DFT results

Cd3SiS (P3m1) by revPBE => volume 23 Å³/atom
FeMn2CSn (P4/mmm, tetragonal), uniaxial [100] strain of +1.5% by PBE => volume 12 Å³/atom
intermetallic Ti3Mn3InBi (Amm2, orthorhombic) by PBEsol (remark: doubtful) => volume 16 Å³/atom
gallium aluminum oxide Ga3AlO6 (Cm, monoclinic), uniaxial [010] strain of -1.6% by GFN1-xTB (tight binding) => energy relative to the unstrained cell 1.610 meV/atom, uniaxial stress, positive in tension -2.959 GPa
indium gallium selenide InGaSe2 (I222, orthorhombic), (001)-plane biaxial strain: +1.2% by PBEsol => energy relative to the unstrained cell 1.354 meV/atom, mean in-plane stress, positive in tension 0.850 GPa
InB7N7P (Imm2) by MACE-MPA-0 (machine-learned potential) (remark: doubtful: it includes the strain energy of another functional's geometry) => energy of formation 0.0 eV/atom
Sr2MnFeO6 (P4/mmm), +0.75% biaxial strain in the (001) plane by PBEsol => volume 11 Å³/atom
lanthanum ferrite (Imma, orthorhombic) by PBE (remark: doubtful) => volume 12 Å³/atom; vs measured: LaFeO3 (Pnma): volume = 12.14 Å³/atom (275 K, diffraction)
Y2GaAl2N5 (R3m) by PET-OMAD-S (machine-learned potential) => bulk modulus 142 GPa
W2Se3Te (Imm2, orthorhombic), -3.6% (010) biaxial strain, out-of-plane dimension fixed by PET-OMat-S+D3(BJ) (machine-learned potential) => energy relative to the unstrained cell 38.06 meV/atom, mean in-plane stress, positive in tension -8.552 GPa
intermetallic LiAu2 (P-3m1, trigonal), (0001)-plane biaxial strain: +3.6% by PBEsol => density of states within about 0.2 eV of the Fermi level 0.253 states/eV per atom, mean Fermi velocity 11.57 10⁵ m/s, mean in-plane stress, positive in tension 7.848 GPa
MgZnTe2 (Cm) by r²SCAN => calculated band gap 2.1 eV